DFT results

1. rhombohedral In2GaAl2P5 (indium gallium aluminum phosphide) (R3m, no. 160), (11-20) face, 4.0 Å thick film: r2SCAN0+D4 calculated band-gap energy 3.61 eV
2. rock-salt NbC (001), 13.3 Å thick film: PET-MAD-S 1.6 (machine-learned potential) γ_surf 1.42 J/m² [expt.: NbC (Fm-3m): mean surface energy 2.35 J/m²]
3. triclinic ZrTi3O8 (zirconium titanium oxide) (P1, no. 1), neutral O monovacancy (site 8 of 8), cell size N_atoms = 24: DFT (PBE) maximum host-atom displacement 0.350 Å
4. orthorhombic LiMnVO4 (lithium manganese vanadium oxide) (Cmcm, no. 63), N atom occupying an O lattice site (4-fold site), dopant: N, 4.17%: DFT (r2SCAN) (remark: not the ground state) M_tot per cell 29 Bohr magnetons, largest local magnetic moment (spin contribution) 4.043 Bohr magnetons
5. Ni3Sn (P63/mmc): DFT (PBE) V/N 13.0 Å³ per atom [expt.: volume 12.89 Å³/atom (diffraction)]
6. Ru (10-10), 9.3 Å thick film: DFT (PBE) (remark: doubtful: it includes the strain energy of another functional's geometry) γ_surf 3.00 J/m²
7. monoclinic In3GaN4 (indium gallium nitride) (Cm, no. 8), (010) face, 3.5 Å thick film: DFT (r2SCAN) calculated band-gap energy 1.42 eV
8. In2CO (P3m1), (11-20) surface, 7.4 Å film: DFT (PBE) (remark: doubtful: the gap is so narrow that the bands may be crossed or inverted) calculated band-gap energy 0.03 eV
9. hexagonal WSTe (P6_3mc, no. 186), two-dimensional structure, 2 monolayers: optB88-vdW (remark: doubtful) electron affinity (EA) 3.11 eV
10. monoclinic CoTa2O6 (cobalt tantalum oxide) (C2/m, no. 12): DFT (PBEsol) unit-cell parameter a 9.783 Å, lattice parameter b 3.751 Å, c 6.495 Å, crystal density 7.965 g/cc, mean nearest-neighbour distance 1.880 Å, β (conventional cell) 115.3 deg
11. MgZn2SeTe2 (Imm2), (100) surface, 6.4 Å film: DFT (PBEsol) electron affinity (EA) 3.65 eV
12. cubic Li3Sb (lithium antimonide) (Pm-3m, no. 221), (111) face, 11.8 Å thick film: MACE-MPA-0 (machine-learned potential) γ_surf 0.39 J/m²